formula; symmetry; case; functional; result; experiment
chalcopyrite CuGaS2; I-42d; started as Cc; revPBE+D3(BJ); atomic volume 18.2 Å³/atom; volume 18.72 Å³/atom (diffraction)
Ag3Co; P-6m2, hexagonal; (0001) plane strained biaxially by -1%; DFT (PBE); strain component in the direction normal to (0001) 0.875 %; -